{"formula": "akimotoite (MgSiO3)", "sg": "R-3", "experiment": "highest zone-centre phonon = 802 cm⁻¹ (powder, 293 K, Raman spectroscopy)", "xc": "PBEsol", "remark": "without LO-TO splitting", "maximum zone-center phonon frequency (no LO-TO splitting) [cm-1]": 773}
{"formula": "LiRuZn2", "sg": "Fm-3m", "xc": "PBE", "remark": "without LO-TO splitting", "maximum zone-center phonon frequency (no LO-TO splitting) [cm-1]": 388}
{"formula": "ordered Ge₀.₇₅Si₀.₂₅", "sg": "R3m", "case": "+1.2% biaxial strain parallel to (112̄0)", "xc": "GFN1-xTB (tight binding)", "remark": "without LO-TO splitting", "maximum zone-center phonon frequency (no LO-TO splitting) [cm-1]": 317}
{"formula": "hexagonal WN", "sg": "P6̄m2", "case": "+1% biaxial strain parallel to (0001)", "xc": "PET-MAD-S 1.6 (machine-learned potential)", "remark": "without LO-TO splitting", "maximum zone-center phonon frequency (no LO-TO splitting) [cm-1]": 433}